Calculated properties

| formula | space group | case | functional | remark | result | lab value |
|---|---|---|---|---|---|---|
| Sr5CaCd4 | P4/mmm | -1% biaxial strain in the (001) plane | PBEsol | - | density of states within about 0.2 eV of the Fermi energy 0.796 states/eV per atom; strain-induced change in total energy 1.208 meV atom⁻¹; mean biaxial stress (tension positive) -0.463 GPa | - |
| La2Ir3CuZn4 | P-4m2 | on the lattice of La2Ir3CuAl4 | LDA | - | density of states within about 0.2 eV of the Fermi energy 0.409 states/eV per atom | - |
| Ga4 Y5 | C2/m, No. 12 | at the lattice parameters of La5Ga4 | HSE06 | - | density of states within about 0.2 eV of the Fermi energy 0.628 states/eV per atom | - |
| Ag1 Al4 Ni1 | P3m1, No. 156 | - | LDA | doubtful | density of states within about 0.2 eV of the Fermi energy 0.331 states/eV per atom | - |
| YTaGe | I4/mmm | - | vdW-DF3-opt2 | - | density of states within about 0.2 eV of the Fermi energy 1.042 states/eV per atom | - |
| Al4 Au1 Co2 | Imm2, No. 44 | - | HSE03 | - | density of states within about 0.2 eV of the Fermi energy 0.317 states/eV per atom | - |
| Bi1 Co1 La4 Sb1 | Amm2, No. 38 | uniaxial strain ∥ [100]: +1.5% | r2SCAN | - | density of states within about 0.2 eV of the Fermi energy 0.664 states/eV per atom; strain-induced change in total energy 2.164 meV atom⁻¹; uniaxial normal stress (compression negative) 1.400 GPa | - |
| LiZrPtIn | P4/nmm | - | HSE06 | - | density of states within about 0.2 eV of the Fermi energy 0.143 states/eV per atom | - |
| mitrofanovite Pt3Te4 | - | at 2 GPa | TPSS | - | density of states within about 0.2 eV of the Fermi energy 0.320 states/eV per atom | - |
| L12 FePt3 | Pm-3m | - | mBEEF | not the ground state | density of states within about 0.2 eV of the Fermi energy 0.835 states/eV per atom; average vF 4.146 10⁵ m/s; degree of spin polarisation around EF -21.18 %; largest local magnetic moment (spin contribution) 3.494 μ_B | ordered moment = 3.3 μB (for Fe, neutron diffraction) |
| C2 Ge2 Ta1 Ti3 | Pmm2, No. 25 | uniaxial strain ∥ [001]: -1.6% | r2SCAN | doubtful: the average over energy may be far from the value at the Fermi level itself, and can even change the other way | density of states within about 0.2 eV of the Fermi energy 0.539 states/eV per atom | - |
| As1 Ca1 Cu1 F1 | P4/nmm, No. 129 | uniaxial strain ∥ [100]: -0.5% | MS1 | - | density of states within about 0.2 eV of the Fermi energy 0.289 states/eV per atom | - |
| W3MoSi2 | Fmm2 | - | r2SCAN | - | density of states within about 0.2 eV of the Fermi energy 0.589 states/eV per atom | - |
| CaRuCuSi2 | I-4m2 | -1.5% biaxial strain in the (001) plane | HSE06 | - | density of states within about 0.2 eV of the Fermi energy 0.445 states/eV per atom | - |
| quaternary Heusler MnFeCoGa | F-43m | +1.5% biaxial strain in the (001) plane | LAK | - | density of states within about 0.2 eV of the Fermi energy 0.382 states/eV per atom; average vF 5.265 10⁵ m/s; degree of spin polarisation around EF -8.34 %; largest local magnetic moment (spin contribution) 3.325 μ_B | - |
| Li4RhAg3 | R-3m | - | PBEsol | - | density of states within about 0.2 eV of the Fermi energy 0.281 states/eV per atom; Hill shear modulus 18.79 GPa; E_VRH 51.33 GPa; C11 112.0 GPa; C12 48.42 GPa; C13 32.53 GPa | - |